DFT results

1. V$_3$MnNa$_2$O$_8$ (R3): DFT-PBE (remark: not the ground state) ΔH$_f$ -2.09 eV atom⁻¹
2. θ-tantalum(III) nitride (P$\bar{6}$m2): MS2 ΔH$_f$ -1.21 eV atom⁻¹; vs measured: TaN (phase not stated): formation enthalpy -243.3 kJ/mol (298 K)
3. Al$_3$TiO$_6$ (R3): DFT-PBE ΔH$_f$ -2.90 eV atom⁻¹
4. Li2PtGa (F-43m): SevenNet-0 (machine-learned potential) ΔH$_f$ -0.66 eV atom⁻¹
5. V$_2$TiRuO$_8$ (Cm): DFT-PBEsol ΔH$_f$ -2.25 eV atom⁻¹
6. Cd2AsBr (P3m1): DFT-PBE ΔH$_f$ -0.38 eV atom⁻¹
7. zinc-blende gallium mononitride (F$\bar{4}$3m): PET-OMAD-S (machine-learned potential) ΔH$_f$ -0.61 eV atom⁻¹; vs measured: GaN (P63mc): formation enthalpy -130 kJ/mol, or -0.67 eV per atom (a quantity whose measured values have been debated)
8. Cu$_2$BaO$_2$ (I4$_1$/amd): MACE-MPA-0 (machine-learned potential) ΔH$_f$ -1.43 eV atom⁻¹
9. ordered Ge$_{0.25}$Si$_{0.75}$O$_2$ (C2): DFT (r2SCAN) (remark: doubtful: it includes the strain energy of another functional's geometry) ΔH$_f$ -2.72 eV atom⁻¹
10. NiCoB$_2$ (Amm2): SevenNet-l3i5 (machine-learned potential) ΔH$_f$ -0.31 eV atom⁻¹
11. SiP2O7 (P63/m): MACE-MPA-0 (machine-learned potential) ΔH$_f$ -2.48 eV atom⁻¹
12. Cr$_2$AgYO$_6$ (Pmn2$_1$): PBE+U ΔH$_f$ -2.22 eV atom⁻¹
13. GeCSi$_2$O$_8$ (C2): DFT (r2SCAN) ΔH$_f$ -2.16 eV atom⁻¹
14. hafnium(IV) telluride (HfTe$_2$) (P$\bar{3}$m1): vdW-DF-cx (remark: doubtful: it includes the strain energy of another functional's geometry) ΔH$_f$ -0.84 eV atom⁻¹
15. InAuSSe (R3m): PBE+D3(BJ) (remark: doubtful: it includes the strain energy of another functional's geometry) ΔH$_f$ -0.26 eV atom⁻¹
16. orthorhombic osmium diboride (Pmmn): PET-OMat-S (machine-learned potential) ΔH$_f$ -0.20 eV atom⁻¹